compound; symmetry; case; theory; result; measured
rock-salt NaF; Fm-3m; (001) surface, 6.8 Å film; HSE06@PBE; electron affinity 0.8 eV; -
skippenite (Bi2Se2Te); -; two-dimensional (2D) nanosheet, 2-layer; HSE06@PBE; calculated lowest direct band-gap energy E_dir 1.298 eV; bulk Bi2Se2Te (alloy, R-3m): band gap 0.25 eV (ARPES at 10-80 K)